First-principles data

With r2SCAN+D3(BJ)-ATM, we obtain for a bismuth substitutional on mercury (Bi_Hg) in ordered Mg₀.₇₅Hg₀.₂₅Se (space group Pmn2₁) (1/4 substitution) a total magnetization of the cell of 1 μB and a maximum local spin moment of 0.325 μB.

Calculations on As substituting for Se (site 2 of 4) in a sheet of WMo2Se4Te2 (1 in 12) with DFT-r2SCAN (remark: doubtful) yield an E_vac − EF of 5.67 eV.

With r2SCAN+D3(BJ), we obtain for an iodine substitutional on tellurium (I_Te) in ordered WS₀.₂₅Se₁.₅Te₀.₂₅ (space group P3m1) (1/4 substitution) a calculated widest band gap in the vicinity of the Fermi level of 0.672 eV and a calculated energy gap between occupied and unoccupied states of 0.000 eV.

With DFT (LDA), we obtain for a (100)-oriented Mo₂RhNi surface (space group I4/mmm) (7.5 Å thick film) an E_vac − EF of 4.69 eV.

With HSE06+SOC, we obtain for Cl substituting for I in TlBr2I (space group P63/mmc) (1 in 8) a calculated widest band gap in the vicinity of the Fermi level of 2.265 eV and a calculated energy gap between occupied and unoccupied states of 2.265 eV.

With DFT-PBEsol, we obtain for a cadmium substitutional on tin (Cd_Sn) (site 2 of 3) in ZrMn₆Sn₆ (space group P6/mmm) (1/18 substitution) an electronic DOS in a window of about ±0.4 eV centered on the Fermi energy of 0.612 states/eV per atom, a spin polarisation near the Fermi level of -0.93 %, a total magnetization of the cell of 37.79 μB and a maximum local spin moment of 2.296 μB.

Calculations on a neutral rhenium monovacancy (V_Re) in Rb₂ReCl₆ (space group Fm3̄m) (36-site supercell, all Δμ = 0 relative to the elemental phases) with DFT-HSE06 (remark: not the ground state; doubtful: it includes the strain energy of another functional's geometry) yield a formation energy of 9.55 eV.

With DFT-HSE06, we obtain for Ga₃Al₃P₂As₄ (space group Pmm2) a heat of formation of -0.57 eV per atom.

Calculations on a neutral Al vacancy in InAlPSb (space group P21/m) (32-atom cell) with DFT-r2SCAN yield an electronic DOS in a window of about ±0.4 eV centered on the Fermi energy of 0.318 states/eV per atom.

Calculations on a (110)-oriented SrMoF₆ surface (space group I4/m) (13.0 Å thick film) with BEEF-vdW (remark: doubtful: it includes the strain energy of another functional's geometry) yield a surface energy of 0.43 J m-2.

With DFT-r2SCAN, we obtain for a (112̄0)-oriented Y₂SnC surface (space group R3̄m) (3.6 Å thick film) an electronic DOS in a window of about ±0.2 eV centered on the Fermi energy of 0.437 states/eV per atom.

With r2SCAN+rVV10, we obtain for a phosphorus substitutional on carbon (P_C) in a sheet of CoC₄N₂H₄Cl₂ (1/8 substitution) a calculated widest band gap in the vicinity of the Fermi level of 0.671 eV and a calculated energy gap between occupied and unoccupied states of 0.671 eV.

With DFT-PBEsol, we obtain for neutral fluorine in an interstitial position (Fᵢ) in ordered Cd₀.₅Hg₀.₂₅Zn₀.₂₅S (space group P1) (simulation box of 32 atoms) a calculated widest band gap in the vicinity of the Fermi level of 0.775 eV and a calculated energy gap between occupied and unoccupied states of 0.000 eV.

With DFT-HSE06, we obtain for MoCo₃Si₄ (space group R3) an electronic DOS in a window of about ±0.4 eV centered on the Fermi energy of 0.345 states/eV per atom.

With DFT-r2SCAN, we obtain for a nickel substitutional on palladium (Ni_Pd) (site 1 of 4) in Pd₉Al₂Bi (space group P4/mmm) (1/36 substitution) an electronic DOS in a window of about ±0.4 eV centered on the Fermi energy of 0.563 states/eV per atom.

With DFT-HSE06, we obtain for a bismuth substitutional on calcium (Bi_Ca) in post-titanite CaGe₂O₅ (1/4 substitution) (remark: doubtful: it includes the strain energy of another functional's geometry) a substitution energy of 7.40 eV.

Calculations on the (110) surface of Ta4Rh5In (space group P4/mmm) (8.1 Å film) with DFT-PBEsol yield a surface energy of 2.55 J m-2.

Calculations on a neutral cobalt monovacancy (V_Co) in MgZrCo (space group Cmcm) (simulation box of 36 atoms) with DFT-PBEsol yield an average outward displacement of the defect's nearest neighbors of -0.037 Å and a max. displacement of host atoms of 0.140 Å.

With DFT (LDA), we obtain for a (100)-oriented Mg₂AuGaSe₄ surface (space group I4̄2m) (8.9 Å thick film) an electron affinity χ of 4.92 eV.

Calculations on an iron substitutional on titanium (Fe_Ti) (12-fold site) in Ti₃B₄ (space group Immm) (Fe doping level: 16.7%) with r2SCAN+rVV10 yield an electronic DOS in a window of about ±0.4 eV centered on the Fermi energy of 0.384 states/eV per atom, a spin polarisation near the Fermi level of 5.59 %, a total magnetization of the cell of 2.884 μB and a maximum local spin moment of 2.829 μB.

With B3LYP, we obtain for Ni substituting for Cu in CuHg2InS4 (space group Pmn21) (1 in 4) a calculated widest band gap in the vicinity of the Fermi level of 0.594 eV, a calculated energy gap between occupied and unoccupied states of 0.594 eV, a total magnetization of the cell of 1 μB and a maximum local spin moment of 0.914 μB.

With MS-PBEl, we obtain for TmMn₂Ge₂ (space group I4/mmm) an electronic DOS in a window of about ±0.2 eV centered on the Fermi energy of 1.071 states/eV per atom, a spin polarisation near the Fermi level of -72.04 % and a maximum local spin moment of 2.500 μB. In experiments on it, the ordered moment is 6.63 μB (polycrystal, for Tm, 2 K, neutron powder diffraction).

Calculations on a film with its surfaces parallel to the (001) planes of NiSi (~11 Å thick) with optB88-vdW yield an E_vac − EF of 4.84 eV.

With rev-vdW-DF2, we obtain for the (110) surface of LiNbOsSn (space group F-43m) (13.4 Å film) an E_vac − EF of 4.14 eV.

With DFT-PBEsol, we obtain for K substituting for Rb in RbPO3 (space group P21/c) (1 in 8) a substitution energy of 0.03 eV.

With DFT-r2SCAN, we obtain for a zinc substitutional on aluminum (Zn_Al) in NiCu₅Al₂ (space group Fddd) (1/8 substitution) an electronic DOS in a window of about ±0.4 eV centered on the Fermi energy of 0.363 states/eV per atom.

With BEEF-vdW, we obtain for a (010)-oriented Zr₂S₃ surface (space group C2/m) (5.4 Å thick film) (remark: doubtful: it includes the strain energy of another functional's geometry) a surface energy of 0.64 J m-2.

With DFT-HSE06, we obtain for a (110)-oriented La₂H₅ surface (space group I4₁/amd) (9.7 Å thick film) an electronic DOS in a window of about ±0.2 eV centered on the Fermi energy of 0.173 states/eV per atom.

With DFT (LDA), we obtain for WC-type TaN an electronic DOS in a window of about ±0.4 eV centered on the Fermi energy of 0.076 states/eV per atom.

With r2SCAN+D4, we obtain for an arsenic substitutional on selenium (As_Se) in ordered SrSe₀.₈Te₀.₂ (space group I4/m) (1/16 substitution) a total magnetization of the cell of 1 μB and a maximum local spin moment of 0.597 μB.

With DFT-r2SCAN, we obtain for a neutral yttrium monovacancy (V_Y) in Y₃NiIn₃Si₂ (space group P31m) (simulation box of 27 atoms) an electronic DOS in a window of about ±0.4 eV centered on the Fermi energy of 0.414 states/eV per atom.

With DFT (LDA), we obtain for a zinc substitutional on iron (Zn_Fe) in C15 YbFe₂ (space group Fd3̄m) (1/16 substitution) an electronic DOS in a window of about ±0.4 eV centered on the Fermi energy of 3.169 states/eV per atom, a spin polarisation near the Fermi level of -27.74 %, a total magnetization of the cell of 20.42 μB and a maximum local spin moment of 1.483 μB.